DFT results

| compound | space group | system | theory | V/N [Å³/atom] | measured |
|---|---|---|---|---|---|
| VRuSi | F-43m, cubic | - | rev-vdW-DF2 | 15.5 | - |
| hexagonal MoP | - | at a pressure of 6 GPa | AM05 | 13.7 | MoP (P-6m2) at ambient pressure: volume 14.35 Å³/atom (diffraction) |
| VMoN2 | Imm2 | - | PBEsol | 9.1 | - |
| BAl₂P₃ | I-4m2, tetragonal | - | PBEsol | 17.3 | - |
| MgGeN₂ | R3m, rhombohedral | -0.75% (0001) biaxial strain | PBEsol | 11.8 | - |
| ordered Cs₀.₇₅Rb₀.₂₅Cl | Pm-3m, cubic | - | PBEsol | 39.8 | - |
| L21 ScPd₂In | - | - | PBEsol | 17.1 | - |
| SrPd2P2 | Fmmm | - | LDA | 16.8 | SrPd2P2 (I4/mmm): volume 17.48 Å³/atom (diffraction) |
| hcp Mg | P6₃/mmc, hexagonal | +1% (0001) biaxial strain | r²SCAN | 22.9 | unstrained Mg (P63/mmc): volume 23.79 Å³/atom (diffraction) |
| AlNbC₂ | P3m1, trigonal | - | PBEsol | 12.2 | - |
| rhombohedral NaN₃ | - | at a pressure of 1.5 GPa | PBEsol | 13.8 | - |
| NiSi₂ | Fm-3m, cubic | -2.25% strain applied along the [001] axis | GFN1-xTB (tight binding) | 15.0 | unstrained NiSi2 (Fm-3m): volume 13.17 Å³/atom (diffraction) |
| CdSnSeTe | P3m1 | - | PBEsol | 32.7 | - |
| TiMoGe₄ | P4/mmm, tetragonal | - | PET-OMat-S (machine-learned potential) | 15.8 | - |
| Hf2ZrTiN4 | I-4m2 | - | r²SCAN | 11.3 | - |
| AlBNP | P3m1, trigonal | - | PW91 | 11.8 | - |
| TiRhCuAl | P4mm | - | MACE-MPA-0 (machine-learned potential) | 14.0 | - |
| rock-salt SnAs | - | - | PW91 | 25.1 | - |
| rock-salt ZrN | - | - | r²SCAN | 12.1 | volume 11.99 Å³/atom (diffraction) |
| B1 TaC | - | at a pressure of 2.5 GPa | PBEsol | 10.9 | TaC (Fm-3m) at ambient pressure: volume 11.04 Å³/atom (diffraction) |
| SrAg5 | P6/mmm | - | LDA | 20.0 | volume 21.29 Å³/atom (diffraction) |
| TaNi₂ | I4/mmm, tetragonal | - | PBE | 13.3 | volume 13.11 Å³/atom (diffraction) |
| CaRu₂P₂ | I4/mmm, tetragonal | - | r²SCAN | 16.1 | - |
| CaGeO₃ | R-3c, rhombohedral | - | PBE+D3(BJ) | 14.6 | CaGeO3 (Pnma): volume 10.32 Å³/atom (diffraction) |